Calculations on the (110) surface of tetragonal ZnPd2Sc3 [P4/mmm, No. 123] (9.3 Å film) with HSE06 (remark: doubtful: it includes the strain energy of another functional's geometry) yield a surface energy γ of 1.32 J/m2.
Calculations on a neutral As-on-Fe antisite in tetragonal RhFeSrAs2 [I-4m2, No. 119] (25-atom cell) with HSE06 yield a DOS within ~0.4 eV of EF of 0.360 states/eV per atom.
Calculations on a sheet of 1T-PtSe2 [P-3m1, No. 164] (4 layers) with LDA+SOC yield a DOS within ~0.2 eV of EF of 0.255 states/eV per atom.
Calculations on the (100) surface of orthorhombic InZn2AgSr [Imm2, No. 44] (6.5 Å film) with HISS yield a work function of 3.44 eV.
With r²SCAN+SOC, we obtain for the (100) surface of tetragonal In8Ag [I4/mmm, No. 139] (9.8 Å film) a work function of 3.98 eV.
Calculations on trigonal CrIrTlO6 [P312, No. 149] with M06-SX (remark: doubtful) yield a largest on-site spin moment of 2.705 μB.
Calculations on the (110) surface of tetragonal Rh3Nb2Mg [P4/mmm, No. 123] (8.3 Å film) with PBEsol yield a work function of 4.47 eV.
With PBEsol, we obtain for tetragonal InCs2Cl5 [I4mm, No. 107] a C44 of 5.09 GPa, a Poisson's ratio (Voigt–Reuss–Hill average) of 0.318, a speed of sound (longitudinal, polycrystalline) of 2.231 km s⁻¹, a polycrystalline transverse sound velocity of 1.154 km s⁻¹ and a Debye temperature ΘD from the average sound velocity of 117.4 K.
Calculations on rhombohedral Ir2La3 [R-3, No. 148] with HSE12s yield a DOS within ~0.4 eV of EF of 0.671 states/eV per atom.
With rev-vdW-DF2, we obtain for tetragonal VHfGe [P4/nmm, No. 129] (remark: doubtful: it includes the strain energy of another functional's geometry) a ΔHf of -0.60 eV/atom.
With HSE06, we obtain for Sc-site Zr in tetragonal NbScAs [P4/nmm, No. 129] (1 in 8) a DOS within ~0.4 eV of EF of 0.372 states/eV per atom.
Calculations on a neutral N-on-C antisite in trigonal Hf3C2N [P-3m1, No. 164] (54-atom cell, from the pure elements) with r²SCAN yield a defect formation energy of -1.61 eV.
Calculations on a neutral Ge self-interstitial in orthorhombic Ge5Si2C [Cmm2, No. 35] (32-atom cell) with r²SCAN yield a maximum host-atom displacement Δr_max of 0.260 Å.
With r²SCAN-L, we obtain for rhombohedral CaSrNF [R3m, No. 160] a calculated band gap of 1.98 eV.
With HISS, we obtain for the (010) surface of monoclinic IrSi [P21/c, No. 14] (15.9 Å film) a work function of 4.79 eV. In experiments on IrSi (Pnma), the work function is 5.08 eV (photoemission in UHV).
Calculations on the (100) surface of MgZnTe2 [Pna21] (11.4 Å film) with HISS yield a calculated band gap of 3.29 eV.